Calculated properties

DFT-PBEsol predicts that Al6PAs2Sb3 (space group P3m1) has a lattice parameter along the a axis of 4.163 Å, a unit-cell parameter c of 20.45 Å, a D_calc of 3.831 g cm⁻³, a mean NN distance of 2.512 Å, a minimum first-shell distance around As of 2.462 Å and a maximum first-shell bond length around arsenic of 2.519 Å.
DFT-PBE gives TaWC2 (tantalum tungsten carbide) (space group R-3m) (uniaxial [0001] strain of +2.4%) a lattice parameter along the a axis of 3.113 Å, a unit-cell parameter c of 15.67 Å, a D_calc of 14.72 g cm⁻³, a mean NN distance of 2.216 Å, a minimum first-shell distance around Ta of 2.233 Å and a maximum first-shell bond length around tantalum of 2.233 Å.
DFT-PBEsol gives B6N5P (space group R3) (-1.2% biaxial strain parallel to (0001)) a lattice parameter along the a axis of 4.562 Å, a unit-cell parameter c of 13.28 Å, a D_calc of 3.451 g cm⁻³, a mean NN distance of 1.595 Å, a minimum first-shell distance around P of 1.807 Å and a maximum first-shell bond length around phosphorus of 1.816 Å.
In experiments on unstrained LiNbO2 (P63/mmc), a = 2.9, c = 10.46 Å (experimental value quoted from earlier work). DFT-PBEsol gives LiNbO2 (space group P63/mmc) (+1% biaxial strain in the (11-20) plane) a lattice parameter along the a axis of 2.910 Å, a unit-cell parameter c of 10.49 Å, a D_calc of 5.727 g cm⁻³, a mean NN distance of 2.118 Å, a minimum first-shell distance around O of 2.115 Å and a maximum first-shell bond length around oxygen of 2.142 Å.
DFT-PBE gives ordered Mg0.4Cd0.6O (space group I-4m2) (under 12 GPa) a lattice parameter along the a axis of 3.324 Å, a unit-cell parameter c of 24.55 Å, a D_calc of 5.705 g cm⁻³ and a mean NN distance of 2.027 Å.
DFT-PBEsol predicts that GaAlAs2 (space group P3m1) (P3m1 order with 50% unlike pairs) has a lattice parameter along the a axis of 4.011 Å, a unit-cell parameter c of 19.81 Å, a D_calc of 4.451 g cm⁻³ and a mean NN distance of 2.460 Å.
DFT (r2SCAN) predicts that Pb3Sn2ZnS6 (lead tin zinc sulfide) (space group P4mm) (under 1 GPa) has a lattice parameter along the a axis of 4.111 Å, a unit-cell parameter c of 17.33 Å, a D_calc of 6.330 g cm⁻³, a mean NN distance of 2.635 Å, a minimum first-shell distance around Sn of 2.701 Å and a maximum first-shell bond length around tin of 2.908 Å.
DFT (r2SCAN) gives ordered TiTa0.5Nb0.5Ru2 (space group P4/mmm) a lattice parameter along the a axis of 4.405 Å, a unit-cell parameter c of 6.242 Å, a D_calc of 10.61 g cm⁻³ and a mean NN distance of 2.696 Å.
In experiments on PbPdO2 (Imma), a = 5.463, b = 9.46, c = 4.66 Å (diffraction, on the paper's own axes). DFT-PBE predicts that lead palladium oxide (PbPdO2) (space group Imma) (uniaxial [001] strain of +1.5%) has a lattice parameter along the a axis of 5.510 Å, a unit cell dimension b of 9.523 Å, a unit-cell parameter c of 4.847 Å, a D_calc of 9.025 g cm⁻³, a mean NN distance of 2.141 Å and a minimum first-shell distance around O of 2.061 Å.
DFT-PBEsol gives Sn2Si3Ge5 (space group C2) (-2% uniaxial strain along [100]) a lattice parameter along the a axis of 12.56 Å, a unit cell dimension b of 5.800 Å, a unit-cell parameter c of 8.959 Å, a D_calc of 4.830 g cm⁻³, a mean NN distance of 2.436 Å and a minimum first-shell distance around Sn of 2.607 Å.
Experimentally, Zn3As2 (Pn-3m) has a = 5.81 Å (diffraction). Experimentally, Zn3As2 (phase not stated) has a density of 5.53 g/cm³ (300 K). DFT-PBEsol predicts that Zn3As2 (space group Pn-3m) has a lattice parameter along the a axis of 5.836 Å, a D_calc of 5.781 g cm⁻³, a mean NN distance of 2.527 Å, a minimum first-shell distance around As of 2.527 Å and a maximum first-shell bond length around arsenic of 2.527 Å.
DFT (r2SCAN) gives ordered NbAs0.25P0.75 (space group C2) a lattice parameter along the a axis of 4.763 Å, a unit cell dimension b of 11.52 Å, a unit-cell parameter c of 4.763 Å, a D_calc of 6.857 g cm⁻³, a mean NN distance of 2.545 Å and a cell angle beta (conventional cell) of 90.40 degrees.
DFT-PBEsol predicts that MoNbAg2Al4 (space group Pmm2) (-1.6% biaxial strain in the (100) plane) has a lattice parameter along the a axis of 3.924 Å, a unit cell dimension b of 3.861 Å, a unit-cell parameter c of 8.299 Å, a D_calc of 6.769 g cm⁻³, a mean NN distance of 2.730 Å and a minimum first-shell distance around Ag of 2.700 Å.
Experiment gives unstrained Li2BeSiO4 (liberite, Pc) a density of 2.69 g/cm³ (from X-ray cell). DFT-PBEsol predicts that gamma-lithium beryllium silicate (-1.5% biaxial strain parallel to (001)) has a lattice parameter along the a axis of 6.756 Å, a unit cell dimension b of 6.817 Å, a unit-cell parameter c of 6.193 Å, a D_calc of 2.677 g cm⁻³, a mean NN distance of 1.706 Å and a minimum first-shell distance around Si of 1.633 Å.
DFT-PBEsol gives Li2Mg2CO (space group R3m) a lattice parameter along the a axis of 3.668 Å, a unit-cell parameter c of 17.45 Å, a D_calc of 2.217 g cm⁻³ and a mean NN distance of 2.150 Å.
DFT-PBE gives Mg15Tb6Fe8Ge (magnesium terbium iron germanide) (space group Fm-3m) a lattice parameter along the a axis of 13.50 Å.